First-principles data

| crystal | space group | system | measured | functional | result |
|---|---|---|---|---|---|
| hexagonal tungsten carbide | P-6m2 | under biaxial strain of -3% in the (11-20) plane | - | PBEsol | density of states within about 0.2 eV of the Fermi energy 0.152 states/eV per atom; Fermi-surface average of vF 5.635 10⁵ m/s; elastic strain energy 55.86 meV per atom; mean in-plane normal stress in the tension-positive convention -29.97 GPa |
| Cd₅Sn₃Se₈ | R-3m | - | - | EV93 | density of states within about 0.4 eV of the Fermi energy 0.143 states/eV per atom |
| ordered Hg₀.₅Zn₀.₅Se | Pmc2₁ | - | - | LDA | ΔHf -0.41 eV atom⁻¹ |
| Mo₅Ru | P4/mmm | - | - | r2SCAN | density of states within about 0.2 eV of the Fermi energy 0.987 states/eV per atom; orientationally averaged unscreened plasma frequency 5.426 eV; intraband plasma energy for polarisation parallel to the basal plane 5.640 eV; intraband plasma energy for polarisation parallel to the c axis 4.971 eV; orientation-averaged ρλ product 7.759 10⁻¹⁶ Ω m²; ab-plane ρ × λ 6.816 10⁻¹⁶ Ω m² |
| WMoRuPt | Pmmm | - | - | HSE06 | theoretical energy gap 0.00 eV |
| Ca₃InO | Pm-3m | pressure: 2 GPa | - | LAK | volume per atom 22.9 Å³ per atom |
| Mn₂Fe₄Al₃In₃ | I4/mmm | - | - | HSE06 | magnetization M 1.61 μB per atom |
| Ir₄Sb₃AsSe₄ | R3 | - | - | r2SCAN | theoretical density 10.78 g/cc; average distance from each atom to its closest neighbor 2.537 Å; cell length a 8.682 Å; lattice constant c 10.80 Å; mean Sb–neighbor distance (4 nearest neighbors) 2.598 Å; mean As–neighbor distance (4 nearest neighbors) 2.513 Å |
| Mg₂PtAg | Fm-3m | - | - | PBEsol | ρ(300 K) 4.8 μΩ·cm |
| Ag₄Br₂I₅Cl | Cm | - | - | rVV10 | bulk modulus K 22 GPa |
| tetragonal strontium titanate | - | -1% strain applied along the [100] axis | unstrained SrTiO3 (I4/mcm): volume 11.84 Å³/atom (diffraction) | PET-MAD-S 1.6 (machine-learned potential) | volume per atom 11.8 Å³ per atom |
| V2MoCo9 | P-3m1 | - | - | SevenNet-l3i5 (machine-learned potential) | bulk modulus K 273 GPa |